ZrCl3 in P63/mcm (-2.4% biaxial strain in the (10-10) plane) was studied in DFT (LDA) (remark: doubtful: the average over energy may be far from the value at the Fermi level itself, and can even change the other way), where its DOS within ~0.2 eV of EF equals 0.346 states/eV per atom.

Within DFT-PBEsol, ErNb in P6̄m2, no. 187 is found to have a ρ_calc of 10.12 g/cm³, an average nearest-neighbor distance of 3.085 Å, an a of 3.085 Å, a c-axis length of 5.178 Å and a ⟨dNN⟩ (Nb site, 12-fold coordination) of 3.114 Å.

silver thiogallate (AgGaS₂) in Pmn2₁, no. 31 was studied in LAK, where its theoretical electronic band gap equals 0.45 eV. In the lab, AgGaS2 (chalcopyrite, I-42d) shows a band gap of 2.55 eV.

NbSi₆C₅Ge₂ in R3m, no. 160 was studied in r2SCAN+rVV10, where its DOS within ~0.4 eV of EF equals 0.292 states/eV per atom.

LiYPCl in R3m, no. 160 was studied in r2SCAN+rVV10, where its CBM effective mass equals 0.79 mₑ.

Within AM05, PdCo₅ in P6̄m2, no. 187 is found to have a DOS within ~0.2 eV of EF of 0.887 states/eV per atom, a spin polarization P close to the Fermi level of -62.91 % and a maximum site-projected spin moment of 1.710 μ_B.

ordered PbSn₂S₁.₅Se₁.₅ in Pm, no. 6 (-1% uniaxial deformation along [001]) was studied in DFT-PBE, where its longest S–neighbour distance in the first coordination sphere equals 3.164 Å.

In₄As₃N in P4̄3m, no. 215 was studied in DFT-PBE, where its V/N equals 25.6 Å³ per atom.

TaNbC2 in P-6 (+3% biaxial strain in the (0001) plane) was studied in DFT-PBE, where its DOS within ~0.4 eV of EF equals 0.552 states/eV per atom.

Within DFT-r2SCAN, half-Heusler LuNiSb in F4̄3m, no. 216 is found to have a V/N of 20.1 Å³ per atom. Measurements on it find a volume of 20.04 Å³/atom (diffraction).

Within PET-OMat-S (machine-learned potential), HfZrN in Cmmm, no. 65 is found to have a lowest zone-center optical phonon frequency (negative if imaginary) of -91.57 cm-1.

BaTiO₂S in P4/mmm, no. 123 was studied in DFT-HSE06, where its theoretical electronic band gap equals 1.41 eV.